Computed values

Formula & Space group & System & measured & Theory & Remark & Result \\
\hline
monoclinic C6H4Br2O2Se & Pc & - & - & HSE06+D3 & - & theoretical smallest direct gap 4.178 eV \\
monoclinic Pb3SnTeSSe2 & C2/m & - & - & WC & - & theoretical smallest direct gap 0.241 eV \\
rhombohedral MgAl2PbO6 & R3 & using the MgAl2GeO6 cell parameters & - & DD-PBE0 & - & theoretical smallest direct gap 3.737 eV \\
monoclinic C10H8N2 & P21/c & at 3 GPa & - & r²SCANh & - & theoretical smallest direct gap 3.816 eV \\
orthorhombic LuGaO3 & Imma & using the LaGaO3 cell parameters & - & HSE03 & - & theoretical smallest direct gap 4.036 eV \\
orthorhombic LuHfNO2 & Imma & - & - & HSE06 & - & theoretical smallest direct gap 1.791 eV; optical transition energy (median) 7.989 eV \\
orthorhombic ScBiO4 & Cmmm & +1% biaxial (010) strain at constant perpendicular cell length & - & GW (G₀W₀@HSE06) & - & theoretical smallest direct gap 2.167 eV; optical transition energy (median) 8.440 eV \\
SrSc2O4 & Ama2 & - & - & TASK & - & theoretical smallest direct gap 6.131 eV \\
zincblende aluminum nitride & - & sheared by +1.5% between the [110] and [001] axes & AlN (F-43m): smallest direct gap 5.93 eV (film, spectroscopic ellipsometry) & PBEsol & - & theoretical smallest direct gap 4.005 eV \\
AgGaS2 & P3m1 & - & AgGaS2 (I-42d): band gap 2.7 eV & MGGAC & - & theoretical smallest direct gap 1.931 eV \\
triclinic SnAu2F8 & P-1 & - & - & PBEsol+D3(BJ) & - & theoretical smallest direct gap 1.399 eV \\
triclinic C11H15CuCl2N2O2 & P1 & at 4 GPa & - & mTASK & - & theoretical smallest direct gap 0.914 eV \\
rhombohedral Pb5Mg2Se2Te5 & R3m & - & - & HSE06 & - & theoretical smallest direct gap 1.022 eV \\
rhombohedral MgHg3S4 & R3m & - & - & HSE06 & - & theoretical smallest direct gap 0.941 eV \\
LaScAl2O6 & P4/mmm & at 3 GPa & - & HSE06 & - & theoretical smallest direct gap 4.112 eV \\
monoclinic cobalt phosphoselenide & P21/c & +2.4% biaxial (100) strain at constant perpendicular cell length & - & HSE06 & doubtful: the step to a band edge, which was taken from another method's bands, may not hold here & theoretical smallest direct gap 1.538 eV \\
tetragonal AgAuGa2Se4 & I-4 & - & - & HSE06 & - & theoretical smallest direct gap 0.811 eV \\
orthorhombic Ag5PO4F2 & Amm2 & +3% uniaxial strain parallel to [100] & - & HSE06 & - & theoretical smallest direct gap 1.960 eV; energy relative to the unstrained structure 2.726 meV atom⁻¹; axial stress under uniaxial loading (tensile positive) 1.886 GPa \\
hexagonal TlRbLa2O4 & P-6m2 & using the CsRbLa2O4 cell parameters & - & DSH & - & theoretical smallest direct gap 3.625 eV \\
monoclinic Pb3Ti2SnO9 & Cm & -4.5% uniaxial strain parallel to [001] & - & HSEsol & - & theoretical smallest direct gap 3.602 eV \\
tetragonal MgB2SiN4 & I-42m & - & - & HSE06 & - & theoretical smallest direct gap 4.317 eV \\
trigonal InGa3P4 & P3m1 & - & - & mBEEF & - & theoretical smallest direct gap 1.279 eV \\
trigonal Hf2SnS5Se & P3m1 & ε_biax = -1.5% in the (0001) plane & - & TASK & - & theoretical smallest direct gap 2.084 eV \\
hexagonal Pb5HgS4Se2 & P-6m2 & - & - & SCAN+rVV10 & - & theoretical smallest direct gap 1.316 eV \\